Calculated properties

| Compound | Symmetry | Case | experiment | Functional | Result |
|---|---|---|---|---|---|
| NiSi3Y | Cmmm, orthorhombic | - | a = 3.93, b = 21.021, c = 3.96 Å (single crystal, single-crystal X-ray diffraction, on the paper's own axes) | PBE+D3 | cell parameter a 3.890 Å; lattice constant b 20.874 Å; c lattice constant 3.907 Å |
| AgBiP2Se6 | R-3, rhombohedral | - | - | vdW-DF3-opt2 | ΔH_f -0.2 eV/atom |
| wurtzite-stannite CdCu2GeS4 | - | - | volume 19.85 Å³/atom (diffraction) | r2SCAN0 | atomic volume 20 Å3/atom |
| Fe3Si | Fm-3m | - | saturation moment per atom 1.21 μB (D0_3 (AlFe3 type), 6.5 K) | LAK | magnetization M 1.9 μB/atom |
| CsCl-type CoTi | - | - | C44 68 GPa (rectangular parallelepiped resonance) | HSE06+D3 | elastic modulus C33 303 GPa; elastic modulus C44 128 GPa; elastic modulus C66 128 GPa |
| C15 LuRh2 | Fd-3m | - | - | r2SCAN+D4 | magnetization M 0.0 μB/atom |
| MnBr2 | P-3m1 | - | - | optB86b-vdW | atomic volume 26 Å3/atom |
| BaO6SrTi2 | Fm-3m, cubic | - | BaO6SrTi2 (alloy, Pm-3m): smallest direct gap 3.96 eV (film, optical transmittance) | HSEsol | computed lowest direct bandgap 3.31 eV |
| B1 BaS | - | - | volume 32.58 Å³/atom (diffraction) | LAK | atomic volume 34 Å3/atom |
| FeGe(OH)6 | P1 | - | - | r2SCANh | atomic volume 8 Å3/atom |
| α-IrV | - | - | a = 5.791, b = 6.756, c = 2.796 Å (diffraction, on the paper's own axes) | r2SCAN+D4 | cell parameter a 5.730 Å; lattice constant b 6.706 Å; c lattice constant 2.804 Å |
| fcc Cu | - | - | volume 11.79 Å³/atom (293 K, diffraction) | PBEsol, at 300 K with vibrations, on the crystal relaxed again in that | atomic volume 11 Å3/atom |
| LiBaB9O15 | R-3c | on the r2SCAN structure | - | HISS | computed lowest direct bandgap 8.33 eV |
| rock salt ClRb | - | - | shear modulus 7.75 GPa (rock salt, 298 K, Hill average of single-crystal elastic constants, ultrasonic pulse), Young's modulus 21 GPa (cubic, polycrystal, 293 K), Poisson's ratio 0.297 (rock salt, 295 K, Hill average from single-crystal stiffnesses, ultrasonic pulse), C11 37.49 GPa (single crystal, 259 K), C12 6.15 GPa (NaCl structure, single crystal, 298 K, adiabatic, ultrasonic) | BLYP | isotropic modulus of rigidity 7.36 GPa; E_iso 18.5 GPa; isotropic Poisson's ratio 0.257; elastic modulus C11 27.8 GPa; elastic modulus C12 5.2 GPa; elastic modulus C13 5.2 GPa |
| Cs2Hg6S7 | P42nm, tetragonal | r2SCAN+rVV10 optimized structure | band gap 1.63 eV (single crystal, direct, undoped) | HISS | computed lowest direct bandgap 1.91 eV |
| 1T-FeI2 | - | - | formation enthalpy -0.3904 eV/atom (298 K) | PBE | ΔH_f -0.1 eV/atom |